When ZnSnBr4 (P-421c) is calculated with r²SCAN+rVV10, the cell volume per atom is 28.6 A^3/atom.
In the lab, MnO2 (P42/mnm) shows a volume of 9.21 Å³/atom (diffraction). We ran PBE+U on beta-manganese(IV) oxide and found that its cell volume per atom is 9.6 A^3/atom.